| compound | symmetry | case | theory | electron affinity [eV] | measured |
|---|---|---|---|---|---|
| HfSiC2 | R3m | (11-20) surface, 5.0 Å film | GGA-PBE | 3.6 | - |
| BiSeI | Pnma | (010) surface, 8.4 Å film | GGA-PBEsol | 3.9 | BiSeI (Pnma): electron affinity = 4.1 eV (film, UPS ionisation energy minus the measured optical gap) |
| GeSiCSn | P3m1 | (11-20)-oriented surface, 3.7 Å slab | r²SCAN | 4.1 | - |
| In2Ga2AlAs5 | R3m | (11-20)-oriented surface, 6.2 Å slab | GGA-PBEsol | 4.8 | - |
| In2AlAs3 | I-4m2 | (1 0 0)-oriented surface, 8.5 Å slab | GGA-PBE | 4.0 | - |
| AlInCO | P3m1 | (11-20)-oriented surface, 6.9 Å slab | GGA-PBEsol | 4.8 | - |
| ZB gallium arsenide | - | (1 1 0)-oriented surface, 10.0 Å slab | HSE03 | 4.1 | electron affinity = 4.07 eV (single crystal, (110) face, photoelectric threshold minus gap) |
| Ga2Al3As5 | - | (100) film, about 8 Å thick ({110} on the underlying cubic axes), with P for the outermost As | PBE0@PBE | 3.6 | - |